W-Fe-Pd compound WFe3Pd12 [P4/mmm]; HSE; computed band gap 0.00 eV
ordered SrAg2In0.5Al1.5 [P-4m2]; r²SCAN; computed band gap 0.00 eV
Li2Ti3O7 [P21/m]; HSE; computed band gap 4.81 eV
thorium tritelluride (ThTe3) [P21/m]; r2SCAN+rVV10; computed band gap 0.67 eV
ruthenium antimonide (RuSb4) [C2/c]; HSE; computed band gap 0.34 eV
SrLaAgTe3 [Cmcm]; HSE; computed band gap 1.55 eV
Ba2 Ge1 O1 Zn1 [P21/m]; HSE; computed band gap 0.61 eV
Rh-Co-Sn compound Rh2CoSn [I4/mmm]; r²SCAN; computed band gap 0.00 eV
CsAuBr2Cl [I4/mmm]; HSE; computed band gap 0.76 eV
CaLa3In12 [P4/mmm]; r²SCAN; computed band gap 0.00 eV
copper oxide (Cu4O3) [I41/amd]; HSE; computed band gap 2.50 eV; vs lab value: Cu4O3 (I41/amd): optical gap = 1.37 eV (the onset of strong absorption, above a weaker tail, at room temperature, by optical absorption, on a film)
gold antimonide (AuSb4) [P21/c]; r2SCAN+rVV10; computed band gap 0.00 eV